Computed values

We ran AM05 on FrRbAg<sub>2</sub>Te<sub>2</sub> in P-3m1, No. 164 (pressurized to 3 GPa) (remark: without LO-TO splitting) and found that its highest zone-center phonon is 157 cm⁻¹. We ran PBEsol on BaScLiSSe<sub>2</sub> in Cmcm, No. 63 ((100) in-plane biaxial strain of +2%) (remark: without LO-TO splitting) and found that its highest zone-center phonon is 442 cm⁻¹. When InGeSbSe<sub>4</sub> in R3m, No. 160 (strained +4.5% in shear between [11-20] and [0001]) is calculated with r2SCAN+rVV10 (remark: without LO-TO splitting), the highest zone-center phonon is 220 cm⁻¹. When BS in P-3m1, No. 164 (in the unit cell of BSe) is calculated with PBEsol+D3(BJ) (remark: without LO-TO splitting), the highest zone-center phonon is 1020 cm⁻¹. As measured, unstrained BS (rhombohedral layered r-BS, R-3m) has a highest zone-centre phonon of 1041 cm⁻¹ (powder, Raman scattering). We ran r2SCAN on MgCd5Se6 in C222 (remark: without LO-TO splitting) and found that its highest zone-center phonon is 281 cm⁻¹. We ran MACE-MPA-0 (machine-learned potential) on Ag1 N2 Ti3 in P6₃/mmc, No. 194 (remark: without LO-TO splitting) and found that its highest zone-center phonon is 534 cm⁻¹. We ran r2SCAN+D3(BJ)-ATM on Sr<sub>3</sub>PBr<sub>3</sub> in Pm-3m, No. 221 (remark: without LO-TO splitting) and found that its highest zone-center phonon is 200 cm⁻¹. We ran PBEsol on ScAgPdIn in F-43m, No. 216 (remark: without LO-TO splitting) and found that its highest zone-center phonon is 208 cm⁻¹.